DFT (PBE) predicts that SnAgLa3S7 (space group P63, No. 173) has an E$_{f}$ of -1.51 eV/atom.
DFT (PBE) gives Sc3Ga2AlN6 (space group Cm) (-0.8% biaxial strain in the (100) plane) a volume of 12.6 Å³ per atom.
revPBE+D3(BJ) gives ilmenite-type ZnSnO$_{3}$ (space group R$\bar{3}$, rhombohedral) (under biaxial strain of -0.5% in the (10$\bar{1}$0) plane) a calculated electronic band gap of 1.50 eV. Experimentally, unstrained ZnSnO3 (R-3) has a band gap of 3.7 eV (powder, optical absorption).
PBE+U gives Mg7FeGe4O16 (space group P-1) a highest spin magnetic moment among all atomic sites of 3.740 μ_B.